{"compound": "HfZr3Se8", "space_group": "R-3m", "system": "neutral Hf-on-Zr antisite, 24-atom cell", "method": "DD-PBE0", "computed maximum gap around the Fermi energy [eV]": 0.788, "computed HOMO-LUMO gap [eV]": 0.788}
{"compound": "tetragonal copper zinc tin sulfide (Cu2ZnSnS4)", "space_group": "I-42m", "method": "DFT-LDA", "remark": "doubtful", "computed maximum gap around the Fermi energy [eV]": 0.253}
{"compound": "zinc-blende indium(III) phosphide", "system": "ruthenium on the indium site (Ru(In)), 1 in 16", "method": "r2SCAN meta-GGA", "computed maximum gap around the Fermi energy [eV]": 0.681, "computed HOMO-LUMO gap [eV]": 0.000, "observed": "undoped InP (F-43m): band gap = 1.35 eV (300 K)"}
{"compound": "monoclinic arsenic(V) sulfide (As2S5)", "space_group": "C2/c", "system": "phosphorus on the arsenic site (P(As)), 1 in 8", "method": "PBEsol0", "computed maximum gap around the Fermi energy [eV]": 2.818, "computed HOMO-LUMO gap [eV]": 2.818, "observed": "undoped As2S5 (amorphous): optical gap = 2.2 eV (optical absorption edge)"}
{"compound": "Ag2ZnSiO4", "space_group": "Pc", "method": "HSE06 hybrid DFT", "computed maximum gap around the Fermi energy [eV]": 2.236, "computed HOMO-LUMO gap [eV]": 2.236}
{"compound": "trigonal Hf2CN4", "space_group": "P-3m1", "system": "tin on the hafnium site (Sn(Hf)), 1 in 8", "method": "WC", "computed maximum gap around the Fermi energy [eV]": 1.617, "computed HOMO-LUMO gap [eV]": 1.617}
{"compound": "tetragonal NaAg2Cl3", "space_group": "I4/mmm", "system": "selenium on the chlorine site (Se(Cl)) (next to 5 Ag and 1 Na), 1 in 15", "method": "DFT (PBEsol)", "computed maximum gap around the Fermi energy [eV]": 1.082, "computed HOMO-LUMO gap [eV]": 0.000}
{"compound": "rhombohedral ordered Sc0.5Al0.5N", "space_group": "R3m", "system": "carbon on the nitrogen site (C(N)) (next to 4 Sc), 1 in 16", "method": "DFT (PBEsol)", "computed maximum gap around the Fermi energy [eV]": 1.978, "computed HOMO-LUMO gap [eV]": 0.000}
{"compound": "hexagonal ordered LiBaP0.5Sb0.5", "space_group": "P-6m2", "method": "SCAN", "computed maximum gap around the Fermi energy [eV]": 1.079, "computed HOMO-LUMO gap [eV]": 1.079}
{"compound": "Cd4HgS3Te2", "space_group": "Cm", "system": "neutral S vacancy (site 1 of 3), 30-atom cell", "method": "mBEEF", "computed maximum gap around the Fermi energy [eV]": 1.173, "computed HOMO-LUMO gap [eV]": 1.173}
{"compound": "Mg2SiO4", "space_group": "Cmc21", "system": "Zn substituting for Mg (4-fold site), 1 in 12", "method": "TASK", "computed maximum gap around the Fermi energy [eV]": 6.494, "computed HOMO-LUMO gap [eV]": 6.494, "observed": "undoped Mg2SiO4 (forsterite, Pnma): band gap = 8.7 eV (300 K, normal-incidence specular reflectance)"}
{"compound": "monoclinic In2HfSiO7", "space_group": "Cm", "system": "lead on the indium site (Pb(In)), 1 in 6", "method": "HSE12", "computed maximum gap around the Fermi energy [eV]": 1.987, "computed HOMO-LUMO gap [eV]": 1.502, "cell spin magnetic moment [μB]": 1, "largest local spin magnetic moment μ_spin [μB]": 0.266}
{"compound": "orthorhombic lithia (Li2O)", "space_group": "Pnma", "system": "iron on the lithium site (Fe(Li)) (3-fold site), 1 in 16", "method": "PBEsol+SOC", "computed maximum gap around the Fermi energy [eV]": 1.346, "computed HOMO-LUMO gap [eV]": 0.364, "observed": "undoped Li2O (Fm-3m): band gap = 8.0 eV (single crystal)"}
{"compound": "orthorhombic potassium niobium oxide", "system": "cesium on the potassium site (Cs(K)), 16.7% Cs", "method": "HSE06 hybrid DFT", "computed maximum gap around the Fermi energy [eV]": 3.815, "computed HOMO-LUMO gap [eV]": 3.815}
{"compound": "monoclinic BaGa4O7", "space_group": "C2/c", "system": "sulfur on the oxygen site (S(O)) (site 3 of 4), 1 in 14", "method": "HSE06 hybrid DFT", "computed maximum gap around the Fermi energy [eV]": 3.997, "computed HOMO-LUMO gap [eV]": 3.997}
{"compound": "Ba3NiSb2O9", "space_group": "P-3m1", "method": "HSE06 hybrid DFT", "computed maximum gap around the Fermi energy [eV]": 2.198, "computed HOMO-LUMO gap [eV]": 2.198, "largest local spin magnetic moment μ_spin [μB]": 1.777}
{"compound": "I", "space_group": "P2/c", "system": "neutral I vacancy (site 2 of 2), 32-atom cell", "method": "PBEsol+D3", "computed maximum gap around the Fermi energy [eV]": 0.206, "computed HOMO-LUMO gap [eV]": 0.046, "observed": "undoped I2 (orthorhombic): band gap = 1.3 eV (approximate value)"}
{"compound": "monoclinic ordered Mg0.5Zn1.5SnO4", "space_group": "C2/m", "system": "nitrogen on the oxygen site (N(O)) (next to 1 Mg, 2 Sn and 1 Zn), 1 in 16", "method": "r2SCAN+D3(BJ)", "computed maximum gap around the Fermi energy [eV]": 0.696, "computed HOMO-LUMO gap [eV]": 0.522}
{"compound": "trigonal Cd6S5Se", "space_group": "P31m", "method": "mBJ", "computed maximum gap around the Fermi energy [eV]": 2.538, "computed HOMO-LUMO gap [eV]": 2.538}
{"compound": "orthorhombic ordered In0.2Ga0.8N", "space_group": "Imm2", "system": "phosphorus on the nitrogen site (P(N)) (next to 2 Ga and 2 In), 1 in 15", "method": "LAK", "computed maximum gap around the Fermi energy [eV]": 1.192, "computed HOMO-LUMO gap [eV]": 1.192, "observed": "In0.2Ga0.8N (alloy, P63mc): band gap = 2.66 eV (film, 45 nm, band-edge photoluminescence peak)"}
{"compound": "orthorhombic ordered CdS0.5Se0.5", "space_group": "Pmm2", "system": "mercury on the cadmium site (Hg(Cd)) (site 5 of 6), 1 in 16", "method": "HSE06 hybrid DFT", "computed maximum gap around the Fermi energy [eV]": 1.538, "computed HOMO-LUMO gap [eV]": 1.538}
{"compound": "monoclinic ordered Ge0.75Si0.25C", "space_group": "Cm", "method": "HSE06 hybrid DFT", "computed maximum gap around the Fermi energy [eV]": 0.686, "computed HOMO-LUMO gap [eV]": 0.686}
{"compound": "BaMgO2", "space_group": "P4/nmm", "system": "S substituting for O (6-fold site), 1 in 16", "method": "r2SCAN+D3(BJ)", "computed maximum gap around the Fermi energy [eV]": 3.131, "computed HOMO-LUMO gap [eV]": 3.131}
{"compound": "2H β-gallium(II) selenide", "system": "nickel on the gallium site (Ni(Ga)), 1 in 16", "method": "r2SCAN+rVV10", "remark": "doubtful: the run may have ended in a false, metastable or unconverged electronic or spin state", "computed maximum gap around the Fermi energy [eV]": 0.744, "computed HOMO-LUMO gap [eV]": 0.000, "observed": "undoped GaSe (hexagonal, P63/mmc): band gap = 2.04 eV"}
{"compound": "rhombohedral SrB2S4", "space_group": "R-3", "system": "phosphorus on the sulfur site (P(S)) (2-fold site), 1 in 24", "method": "HSE12s", "computed maximum gap around the Fermi energy [eV]": 1.702, "computed HOMO-LUMO gap [eV]": 1.365, "cell spin magnetic moment [μB]": 1, "largest local spin magnetic moment μ_spin [μB]": 0.243}
{"compound": "hexagonal KCuSe", "space_group": "P6_3/mmc", "method": "HSE06 hybrid DFT", "computed maximum gap around the Fermi energy [eV]": 1.366, "computed HOMO-LUMO gap [eV]": 1.366}
{"compound": "monoclinic Na2PdO3", "space_group": "C2/m", "method": "HSE06 hybrid DFT", "computed maximum gap around the Fermi energy [eV]": 2.746, "computed HOMO-LUMO gap [eV]": 2.746}
{"compound": "copper(II) molybdate-III", "system": "antimony on the copper site (Sb(Cu)), 1 in 4", "method": "BEEF-vdW", "remark": "not the ground state", "computed maximum gap around the Fermi energy [eV]": 0.305, "computed HOMO-LUMO gap [eV]": 0.305}
{"compound": "trigonal MgCd2Te3", "space_group": "P3m1", "system": "selenium on the tellurium site (Se(Te)) (site 3 of 6), 1 in 18", "method": "HSE06 hybrid DFT", "computed maximum gap around the Fermi energy [eV]": 1.847, "computed HOMO-LUMO gap [eV]": 1.847}
{"compound": "trigonal ordered GaTe0.5Se0.5", "space_group": "P3m1", "method": "HSE06+D3(BJ)", "computed maximum gap around the Fermi energy [eV]": 0.957, "computed HOMO-LUMO gap [eV]": 0.957, "observed": "GaTe0.5Se0.5 (alloy, monoclinic, C2/m): band gap = 1.8 eV (nanostructure, photoluminescence)"}
{"compound": "rhombohedral ordered Cd0.6Zn0.4Se0.2Te0.8", "space_group": "R3m", "system": "neutral zinc vacancy defect (Vac(Zn)) (site 1 of 2), 40-atom cell", "method": "HSE06 hybrid DFT", "computed maximum gap around the Fermi energy [eV]": 1.226, "computed HOMO-LUMO gap [eV]": 0.000}
{"compound": "In2CrAlO6", "space_group": "R3", "system": "F substituting for O (site 2 of 2), 16.7% F", "method": "HISS", "remark": "doubtful", "computed maximum gap around the Fermi energy [eV]": 2.434}